DFT results

* ThFeSe3 in Cmcm: DFT-PBEsol density 8.915 g/cm³, mean distance to the nearest neighbour 2.547 Å, lattice constant a 3.921 Å, lattice constant b 10.83 Å, lattice constant c 9.210 Å, mean distance from the Fe site to its 6 nearest neighbours 2.446 Å
* face-centered cubic silver: DFT-PBEsol volume 16.6 Å³/atom [lab value: volume = 16.87 Å³/atom (diffraction)]
* Ag5NbSn2 in Pmm2: vdW-DF-C09 volume 18.5 Å³/atom
* Pb6C5Ge in P3m1: DFT (LDA) (remark: doubtful: it includes the strain energy of another functional's geometry) formation energy 1.39 eV/atom
* GeInSb3S7 in P3m1, on the lattice of GeBiSb3S7: B3LYP calculated smallest direct gap 1.560 eV
* YAlO3 in R-3c, +0.75% biaxial strain in the (0001) plane: DFT-PBEsol volume 10.2 Å³/atom [lab value: unstrained YAlO3 (P63/mmc): volume = 12.34 Å³/atom (diffraction)]
* GeHgMgO6Sn in R3: DFT-PBEsol (remark: doubtful) hole mass (harmonic mean over directions) 2.096 m_e
* TiWZn6 in P4/mmm, under biaxial strain of +1% in the (001) plane: vdW-DF2 volume 15.5 Å³/atom
* MgGeSi2O7 in C2, on the lattice of MgSnSi2O7: r2SCAN+D3(BJ) calculated band gap 3.87 eV
* Al9Fe3Y in C2/m: DFT-PBE lattice constant a 5.042 Å, lattice constant b 12.50 Å, lattice constant c 6.684 Å, β of the conventional cell 111.4 °
* InGaS3 in R3c, +1.5% biaxial strain in the (0001) plane: DFT-PBEsol volume 20.2 Å³/atom
* Ga4PN3 in P-43m, on the lattice of Ga4AsN3: PET-OMAD-S (machine-learned potential) shear modulus (Hill average) 75.07 GPa, Young's modulus (Hill average) 186.1 GPa, elastic constant C11 187.7 GPa, elastic constant C12 84.99 GPa, elastic constant C44 96.83 GPa